Formula & Space group & Case & Theory & Remark & Result & observed \\
\hline
(100) PbS2 surface & I4/mcm, No. 140 & d_slab = 12.1 Å & PBE & - & E_vac − E_CBM 4.28 eV & - \\
(010) Al3PAsSb surface & Cm, No. 8 & d_slab = 8.2 Å & r²SCAN & - & E_vac − E_CBM 4.25 eV & - \\
Sc4AlN5 & I4/m, No. 87 & - & MACE-MPA-0 (machine-learned potential) & - & V/N 10.9 Å³ per atom & - \\
monoclinic ZrO2 & P21/c & (010) surface, 10.5 Å film & HSE06@PBE & - & ionization potential 4.84 eV & - \\
TiGa3 & - & (100) film, thickness of about 8 Å, with substitution of the outermost Ga by Ge & PBEsol & - & near-Fermi-level density of states (DOS, window half-width ≈ 0.2 eV) 0.473 states/eV per atom & - \\
(110) NiAg2Al3 surface & P4/mmm, No. 123 & d_slab = 8.4 Å & LDA & - & near-Fermi-level density of states (DOS, window half-width ≈ 0.2 eV) 0.371 states/eV per atom & - \\
ZrTa4C5 & R-3m, No. 166 & Cl incorporated on the C sublattice (ClC) (site 2 of 3), 1 out of 20 & r2SCAN+SOC & - & near-Fermi-level density of states (DOS, window half-width ≈ 0.4 eV) 0.284 states/eV per atom & - \\
Hf4CN3 & Pm-3m, No. 221 & neutral Hf vacancy (VHf) (next to 6 N), supercell size: 32 atoms & rSCAN & - & near-Fermi-level density of states (DOS, window half-width ≈ 0.4 eV) 0.207 states/eV per atom & - \\
(11-20) Sn3Ge surface & P3m1, No. 156 & 9.1 Å slab, dangling bonds saturated with H & PBE & - & z_max − z_min of the non-H nuclei in the slab 6.929 Å; minimum pair distance r_min (H atoms omitted) 2.673 Å & - \\
(100) δ′-Ti2N surface & - & d_slab = 8.2 Å & PBEsol & - & mean nearest-neighbor separation 2.016 Å; slab thickness between the outermost nuclei 6.348 Å; minimum distance between any two atoms 1.984 Å & - \\
ScSbSe2Te & R3m, No. 160 & - & optB88-vdW & - & heat of formation -0.90 eV atom⁻¹ & - \\
wurtzite ZnS & - & Fe incorporated on the Zn sublattice (FeZn), doped with 25% iron & PBE & - & unit-cell parameter a 3.822 Å; cell parameter along the c axis 6.317 Å; average nearest-neighbor distance at the 4-coordinate dopant site 2.338 Å; relative variation of the volume per atom -1.079 % & - \\
zinc-blende GaSb & F-43m & (110) surface, 8.8 Å film & PBE+D3(BJ) & - & ionization potential 4.54 eV & ionisation energy = 4.91 eV ((110) face) \\
In2Ga2AlP5 & Cm, No. 8 & neutral P-on-Ga antisite (PGa) (site 1 of 2), supercell size: 30 atoms & PBEsol & - & mean outward relaxation of the nearest neighbours around the defect 0.034 Å; maximum host-atom displacement 0.138 Å & - \\
Bi2Te2Se & R-3m, No. 166 & sheet, layer count 3 & PBE+D3(BJ) & - & computed energy band gap 0.37 eV & bulk Bi2Te2Se (R-3m): band gap = 0.3 eV \\
HfZrSi2S2 & P4mm, No. 99 & Ti incorporated on the Zr sublattice (TiZr), 1 out of 4 & HSE06 & - & computed HOMO-LUMO gap 0.000 eV & - \\
(100) AlPO4 surface & I-4, No. 82 & d_slab = 5.1 Å & PBE & - & E_vac − E_CBM 2.63 eV & - \\
Hf2ZrCN2 & P-3m1 & (10-10) surface, 5.6 Å film & PBE & - & mean nearest-neighbor separation 2.075 Å; slab thickness between the outermost nuclei 4.215 Å; minimum distance between any two atoms 2.036 Å & - \\
ScInSiGeO7 & P1, No. 1 & F incorporated on the O sublattice (FO) (site 2 of 7), 1 out of 21 & SevenNet-0 (machine-learned potential) & - & substitutional energy -0.12 eV & - \\
MgZnO2 & R-3m, No. 166 & neutral Mg vacancy (VMg), supercell size: 28 atoms & PBE & - & M_tot per cell 1.995 μB; highest spin magnetic moment among all atomic sites 0.156 μB & - \\
HfZrSe2Te2 & P3m1 & - & TPSS & - & near-Fermi-level density of states (DOS, window half-width ≈ 0.4 eV) 0.230 states/eV per atom & - \\
MgCdZn2O4 & Cm, No. 8 & Cu incorporated on the Zn sublattice (CuZn) (site 2 of 2), 1 out of 8 & PBE & - & M_tot per cell 0.998 μB; highest spin magnetic moment among all atomic sites 0.568 μB & - \\
(001) rutile-type WO2 surface & - & d_slab = 5.4 Å & PET-OMAD-S (machine-learned potential) & - & surface formation energy 1.53 J/m^2 & - \\
(11-20) Si2GeSn surface & R3m, No. 160 & 4.1 Å slab, dangling bonds saturated with H & revPBE & - & E_vac − E_CBM 2.88 eV & - \\
(001) PtSn4 surface & Ccce, No. 68 & d_slab = 6.4 Å & r²SCAN & - & near-Fermi-level density of states (DOS, window half-width ≈ 0.2 eV) 0.465 states/eV per atom & - \\
(11-20) HfWN2 surface & P-6m2, No. 187 & d_slab = 4.4 Å & vdW-DF-cx & doubtful: it includes the strain energy of another functional's geometry & surface formation energy 3.13 J/m^2 & - \\
CdZnS2 & - & (11-20) film, ~8 Å thick, indexed on the ordered crystal's axes, outermost S replaced by Te & GLLB-SC & - & computed lowest direct bandgap 3.855 eV & - \\
(001) Nb2VSi6 surface & C222, No. 21 & d_slab = 6.5 Å & PBEsol & - & mean nearest-neighbor separation 2.527 Å; slab thickness between the outermost nuclei 4.302 Å; minimum distance between any two atoms 2.518 Å & - \\
(010) baddeleyite-type TiO2 surface & P2_1/c, No. 14 & d_slab = 7.3 Å & RPBE & - & E_vac − E_CBM 3.41 eV & TiO2 (rutile, P42/mnm): electron affinity = 3.9 eV (approximate) \\
Al5InP2As3Sb & Cm, No. 8 & - & PET-MAD-S 1.6 (machine-learned potential) & - & bulk modulus B0 65 GPa & - \\
InBiSbAsSeTe5 & Pm, No. 6 & - & PBE+D3(BJ) & - & heat of formation -0.17 eV atom⁻¹ & - \\
(110) CsRbGeF6 surface & F-43m, No. 216 & d_slab = 6.4 Å & LDA & - & computed energy band gap 5.87 eV & - \\